Simulation summary

MgZnO2 (P4mm) (under uniaxial strain of +1.5% in the [001] direction) was studied in rigid-ion Morse (force field), where its cell volume per atom equals 9.4 A^3/atom.

Within GGA-PBEsol, Ba2SnTiO6 (Fm-3m) (pressure: 3 GPa) is found to have a cell volume per atom of 13.1 A^3/atom.

Measurements on unstrained La3Ni2B2N3 (I4/mmm) find a volume of 14.30 Å³/atom (diffraction). Within r²SCAN, La3Ni2B2N3 (I4/mmm) (ε_biax = -2.4% in the (001) plane) is found to have a cell volume per atom of 13.8 A^3/atom.

Within PET-MAD-S 1.6 (machine-learned potential), Zr3TiN2 (Imma) (ordered Ima2 structure) is found to have a cell volume per atom of 15.2 A^3/atom.

Within GGA-PBEsol, Mg3Cu3S5Se (P3m1) is found to have a cell volume per atom of 20.1 A^3/atom.

Pb2SSe (P4/mmm) (under uniaxial strain of +3% in the [001] direction) was studied in MACE-MPA-0 (machine-learned potential), where its cell volume per atom equals 29.4 A^3/atom.

Mg2AsCl (P3m1) was studied in GGA-PBE, where its cell volume per atom equals 23.6 A^3/atom.

Within GGA-PBE, Ti3Mo5CN7 (Cm) (+2.4% biaxial strain in the (010) plane) is found to have a cell volume per atom of 10.3 A^3/atom.

Within SevenNet-0 (machine-learned potential), Mg2SnSiO6 (R3) (ε_biax = -1.5% in the (0001) plane) is found to have a cell volume per atom of 10.2 A^3/atom.

In6N5P (P3m1) (ε_biax = -1.6% in the (0001) plane) was studied in GGA-PBEsol, where its cell volume per atom equals 16.5 A^3/atom.

As measured, InN (P63mc) has a volume of 15.39 Å³/atom (diffraction). Within GGA-PBEsol, rock-salt InN (Fm-3m) is found to have a cell volume per atom of 12.6 A^3/atom.

As measured, NiGe (Pnma) has a volume of 13.40 Å³/atom (diffraction). NiGe (Pm-3m) was studied in LDA, where its cell volume per atom equals 12.1 A^3/atom.

Measurements on unstrained SiO2 (P6222) find a volume of 13.23 Å³/atom (diffraction). Within GGA-PBEsol, high quartz (silicon(IV) oxide) (under uniaxial strain of -1% in the [0001] direction) is found to have a cell volume per atom of 13.8 A^3/atom.

Ag2CuAl (P4/mmm) (pressure: 8 GPa) was studied in GGA-PBEsol, where its cell volume per atom equals 14.1 A^3/atom.

Pt3Cu (Pmmm) (pressure: 5 GPa) was studied in MEAM (force field), where its cell volume per atom equals 14.1 A^3/atom.

Experimentally, unstrained HgO (Imm2) has a volume of 16.13 Å³/atom (diffraction). cinnabar-type mercury oxide (under uniaxial strain of +0.75% in the [1-100] direction) was studied in PBE+D3, where its cell volume per atom equals 16.0 A^3/atom.